r2SCAN gives Ta3VO10 (Amm2) (on the lattice of Ta3NbO10) a computed VBM–CBM gap of 1.8 eV. MACE-MPA-0 (machine-learned potential) gives SrMgVO4 (I4mm) (at 5 GPa) an average volume per atom of 12 Å^3/atom. r²SCAN+D3(BJ) predicts that ordered MgSe0.25Te0.75 (Pmm2) has a B0 of 42 GPa. PET-OMAD-S (machine-learned potential) predicts that Ga3Al3N5P (Cm) has a ΔEf of -0.8 eV per atom. PBEsol gives a freestanding sheet of CrOCl an a of 3.162 Å, a unit cell dimension b of 3.836 Å, a mean NN distance of 2.080 Å, a vertical height h between the lowest and highest atoms of 5.043 Å, a distance from oxygen to the closest atom in its first coordination shell of 1.967 Å and a longest O–neighbour distance in the first coordination sphere of 2.016 Å. PBE gives PtPdNi2Si4 (Pm) (-1.2% biaxial strain in the (001) plane) an average volume per atom of 14 Å^3/atom. WC predicts that ordered Zr0.5Ti0.5S2 (P-4m2) has a computed VBM–CBM gap of 0.2 eV. r²SCAN+D3(BJ) gives La2ReO5 (P4/n) an orientationally averaged effective hole mass (harmonic average) of 2.121 m_e, an arithmetic mean of the Voigt and Reuss shear moduli of 58.99 GPa, a Hill-averaged Young's modulus of 154.4 GPa, a stiffness matrix element C11 of 244.9 GPa and a stiffness matrix element C12 of 118.2 GPa. PBE gives cubic SrTiO3 (+2% biaxial strain in the (110) plane) a crystallographic density Dx of 4.841 g/cm^3, a mean NN distance of 2.140 Å, a distance from strontium to the closest atom in its first coordination shell of 2.754 Å, a longest Sr–neighbour distance in the first coordination sphere of 2.843 Å and a strain perpendicular to the (110) plane of -1.191 %. Experimentally, unstrained SrTiO3 (Pm-3m) has a density of 5.122 g/cm³ (293 K). LDA predicts that VReS3Se (P3m1) (on the lattice of WReS3Se) has a net spin moment of 0.1 Bohr magnetons per atom. PBE predicts that CdGeN2 (P3m1) (+3% biaxial strain in the (0001) plane) has an a of 3.427 Å, a cell parameter along the c axis of 5.732 Å, a crystallographic density Dx of 6.069 g/cm^3, a mean NN distance of 1.970 Å and a strain perpendicular to the (0001) plane of -1.587 %. PET-OMat-S+D3(BJ) (machine-learned potential) gives ordered Hf0.5Zr0.25Ti0.25O2 (C222) (+1.5% biaxial strain in the (001) plane) an average volume per atom of 14 Å^3/atom. PBEsol gives MgSe2O5 (C2/c) (-1.2% uniaxial strain along [001]) an a of 7.932 Å, a unit cell dimension b of 10.67 Å, a cell parameter along the c axis of 5.507 Å, a crystallographic density Dx of 4.144 g/cm^3, a mean NN distance of 1.758 Å and a distance from magnesium to the closest atom in its first coordination shell of 2.075 Å. PBEsol predicts that ordered Ge0.5Sn0.5PbC (P3m1) has a computed VBM–CBM gap of 0.0 eV. rSCAN gives GaAl3Sb4 (Pmm2) a computed VBM–CBM gap of 0.0 eV. PBEsol gives a freestanding sheet of TiSeTe a work function of 5.2 eV. PBEsol gives CdGa2GeN4 (I-4) an a of 4.591 Å, a cell parameter along the c axis of 9.240 Å, a crystallographic density Dx of 6.488 g/cm^3, a mean NN distance of 1.943 Å, a distance from germanium to the closest atom in its first coordination shell of 1.886 Å and a longest Ge–neighbour distance in the first coordination sphere of 1.886 Å. LDA gives CrO3 (Ama2) (-0.75% uniaxial strain along [001]) a computed VBM–CBM gap of 1.8 eV. Experiment gives unstrained CrO3 (Ama2) a band gap of 2.0 eV. PET-OMat-S (machine-learned potential) gives FeNiP2Br2 (Pm) (remark: without LO-TO splitting) a highest-frequency Γ mode without LO–TO splitting of 419 cm⁻¹. PET-MAD-S 1.6 (machine-learned potential) predicts that ordered Sn0.5Ge0.25Si0.25 (P3m1) (remark: without LO-TO splitting) has a highest-frequency Γ mode without LO–TO splitting of 336 cm⁻¹. PBEsol gives LaAlO3 (Imma) (+2.4% biaxial strain in the (001) plane) a computed direct gap Eg,dir of 3.792 eV. Measurements on unstrained LaAlO3 (perovskite, R-3c) find a band gap of 5.6 eV. PBE gives ZrAl2 (Fddd) a mean density of states in a window of roughly ±0.2 eV centred on EF of 0.831 states/eV per atom. PET-OMat-S (machine-learned potential) gives Hg2ZnTe3 (C2) (-1% biaxial strain in the (100) plane) a lowest zone-center optical phonon frequency (negative if imaginary) of 26.00 cm⁻¹. PBEsol predicts that K3Br2I (I4/mmm) has an average volume per atom of 38 Å^3/atom. PET-OMat-S (machine-learned potential) predicts that MgSb2 (I4/mmm) (remark: doubtful: it relaxed to a cell whose proportions differ from the given one's by over 8%) has an average volume per atom of 25 Å^3/atom. PBEsol gives Au7Cu (C2/m) a distance from gold to the closest atom in its first coordination shell of 2.764 Å and a longest Au–neighbour distance in the first coordination sphere of 2.919 Å. MACE-MPA-0 (machine-learned potential) predicts that ZrHfO4 (P4/mmm) (at 5 GPa) has an average volume per atom of 11 Å^3/atom. PBEsol predicts that BaMnPbSb (Imm2) has a density of states at the Fermi energy of 0.696 states/eV per atom and a highest spin moment of any atom of 3.733 Bohr magnetons. MACE-MPA-0+D3(BJ) (machine-learned potential) predicts that ordered TlTa0.5Nb0.5O3 (P4/mmm) (+2% uniaxial strain along [110]) has an average volume per atom of 14 Å^3/atom. r2SCAN gives Pb2TiSnO6 (I4mm) (+1.6% biaxial strain in the (001) plane, other dimensions held) a mean NN distance of 2.097 Å, a distance from oxygen to the closest atom in its first coordination shell of 1.881 Å and a longest O–neighbour distance in the first coordination sphere of 2.085 Å. PBE+D4 gives CdS (P63mc) (on the lattice of CdSe) a computed VBM–CBM gap of 0.9 eV. As measured, unstrained CdS (hexagonal, P63mc) has a band gap of 2.53 eV. PBE predicts that cubic HfO2 (Fm-3m) (at 6 GPa) has an average volume per atom of 11 Å^3/atom. Measurements on HfO2 (Fm-3m) at ambient pressure find a volume of 11.15 Å³/atom (diffraction).